Computed values

compound  space group  measured  method  remark  result
CsAg3Cl6  P1  -  HSE06  -  computed E_g (direct) 0.33 eV; computed E_g (with SOC) 0.11 eV; computed lowest direct bandgap including spin-orbit interaction 0.31 eV
cubic Al3NdO8Pb2  Pn-3m  -  HSE06  4f levels left out  computed E_g (direct) 4.37 eV
monoclinic HgO8Re2Sr  C2/m  -  HSE06  -  computed E_g (direct) 3.33 eV; computed E_g (with SOC) 3.31 eV; computed lowest direct bandgap including spin-orbit interaction 3.31 eV
monoclinic Li2Rb2Se4Th  C2/m  -  HSE06  -  computed E_g (direct) 2.96 eV; computed E_g (with SOC) 2.88 eV; computed lowest direct bandgap including spin-orbit interaction 2.90 eV
tetragonal Cl2I2MgRb2  I4/mmm  -  HSE06  -  computed E_g (direct) 4.65 eV; computed E_g (with SOC) 4.31 eV; computed lowest direct bandgap including spin-orbit interaction 4.31 eV
tetragonal BaH6Mg2  P4/mmm  -  HSE06  -  computed E_g (direct) 3.89 eV; computed E_g (with SOC) 3.48 eV
monoclinic Co2LiN3Sr2  C2/c  -  HSE06  -  computed E_g (direct) 2.01 eV
triclinic FeLa2MnO6  P-1  -  HSE06  -  computed E_g (direct) 2.10 eV
monoclinic N2SiSr  P21/c  band gap = 4.2 eV (powder, diffuse reflectance), optical gap = 4.2 eV (roughly, at an unstated temperature)  GW (G0W0@r²SCAN)  -  computed E_g (direct) 4.75 eV; quasi-particle pole strength at the valence band top 0.78; QP weight at the CBM 0.83; computed E_g (with SOC) 4.60 eV; computed lowest direct bandgap including spin-orbit interaction 4.75 eV
rhombohedral LiNp3Rb3S8  R-3m  -  HSE06  -  computed E_g (direct) 2.31 eV
Zn(H2PO2)2·H2O  P21/c  -  r2SCAN  -  computed E_g (direct) 5.53 eV
BaNiIO6  P312  -  HSE06  -  computed E_g (direct) 2.32 eV; computed E_g (with SOC) 2.18 eV
rhombohedral I4InRb  R3c  -  HSE06  -  computed E_g (direct) 3.47 eV; computed E_g (with SOC) 3.16 eV; computed lowest direct bandgap including spin-orbit interaction 3.16 eV
C10H17NO3  P21  -  HSE06  -  computed E_g (direct) 6.36 eV; computed E_g (with SOC) 6.36 eV
triclinic FeNa3O6Pd2  P-1  -  HSE06  -  computed E_g (direct) 2.26 eV
triclinic C12H20Cl2PdS2  P-1  -  r²SCAN+rVV10  -  computed E_g (direct) 2.22 eV